AgGaGeO4 [I-4] by GGA-PBEsol (remark: doubtful) -> average lattice thermal conductivity at 300 K 1.891 W m-1 K-1, lattice thermal conductivity κL along c at 300 K 1.801 W m-1 K-1, mean phonon thermal conductivity κph at 300 K, excluding phonon-isotope scattering 1.895 W m-1 K-1
RbBiIn2I6 [R3] by HSE -> volume per atom 50.2 Å^3/atom
VS2 [R-3m], +0.8% biaxial strain in the (0001) plane by HSE06+D3(BJ) -> theoretical bandgap 0.00 eV
trigonal Zn₅BeS₃Te₃ [P3m1, trigonal] by PET-OMAD-S (machine-learned potential) (remark: without LO-TO splitting) -> highest phonon wavenumber at q = 0 (without LO–TO splitting) 560 cm-1
Zn3InGaS6 [R3m] by MACE-MPA-0 (machine-learned potential) -> volume per atom 21.2 Å^3/atom
hexagonal titanium orthosilicate [P6₃mc, hexagonal] by optPBE-vdW (remark: without LO-TO splitting) -> highest phonon wavenumber at q = 0 (without LO–TO splitting) 1108 cm-1
rhombohedral Sb₄Se₃ [R-3m, rhombohedral], uniaxially strained by -2% along [1-100] by optPBE-vdW -> volume per atom 29.7 Å^3/atom
LiNbO3-type zinc metagermanate, [1-100], [11-20] shear strain component = +3.6% by r²SCAN (remark: without LO-TO splitting) -> highest phonon wavenumber at q = 0 (without LO–TO splitting) 754 cm-1
MoP [P-6m2], +2.4% shear strain between [11-20] and [0001] by WC -> density of states within about 0.2 eV of the Fermi energy 0.407 states/eV per atom, avg. Fermi velocity vF 6.015 10⁵ m/s
rhombohedral Sc₄Ba₃O₉ [R-3, rhombohedral] by evGW@r2SCAN -> theoretical minimum vertical band gap 6.029 eV
tetragonal Pt₃Mo [I4/mmm, tetragonal] by AM05 -> volume per atom 14.8 Å^3/atom
tetragonal ordered In₀.₂₅Ga₀.₇₅N [P-4m2, tetragonal] by HSE -> theoretical bandgap 2.03 eV; vs experiment: In0.25Ga0.75N (alloy, wurtzite, P63mc): band gap 2.71 eV (film, spectroscopic ellipsometry)